{"compound": "Mg3CdF8", "space_group": "Cmmm", "system": "-1.5% biaxial strain in the (100) plane", "method": "PET-OMat-S (machine-learned potential)", "mean atomic volume [Å3/atom]": 12}
{"compound": "CoPtAs", "space_group": "F-43m", "method": "PBEsol", "mean atomic volume [Å3/atom]": 15}
{"compound": "AuZn2", "space_group": "Immm", "method": "r2SCAN", "mean atomic volume [Å3/atom]": 15}
{"compound": "Ca2Cu5Al2", "space_group": "P4/mmm", "method": "optPBE-vdW", "mean atomic volume [Å3/atom]": 18}
{"compound": "RuPdGe2Si2", "space_group": "R-3m", "method": "PBEsol", "mean atomic volume [Å3/atom]": 16}
{"compound": "Ta2N", "space_group": "P-31m", "system": "-2.4% uniaxial deformation along [1-100]", "method": "r2SCAN+SOC", "mean atomic volume [Å3/atom]": 13}
{"compound": "CaZrPb2O6", "space_group": "F-43m", "method": "PBEsol", "mean atomic volume [Å3/atom]": 14}
{"compound": "CoInSn", "space_group": "F-43m", "method": "LAK", "mean atomic volume [Å3/atom]": 20}
{"compound": "TaPt7", "space_group": "C2/m", "method": "LDA", "mean atomic volume [Å3/atom]": 15}
{"compound": "Ag3AsS4", "space_group": "Pmn21", "system": "-1% biaxial strain in the (100) plane", "method": "r2SCAN", "mean atomic volume [Å3/atom]": 22, "observed": "unstrained Ag3AsS4 (Pmn21): volume = 22.33 Å³/atom (diffraction)"}
{"compound": "CrIr3", "space_group": "Cmcm", "method": "SevenNet-l3i5 (machine-learned potential)", "mean atomic volume [Å3/atom]": 14}
{"compound": "Au3Mg", "space_group": "I4/mmm", "system": "+1% uniaxial deformation along [001]", "method": "EAM (force field)", "mean atomic volume [Å3/atom]": 18, "observed": "unstrained Au3Mg (Cmcm): volume = 16.92 Å³/atom (diffraction)"}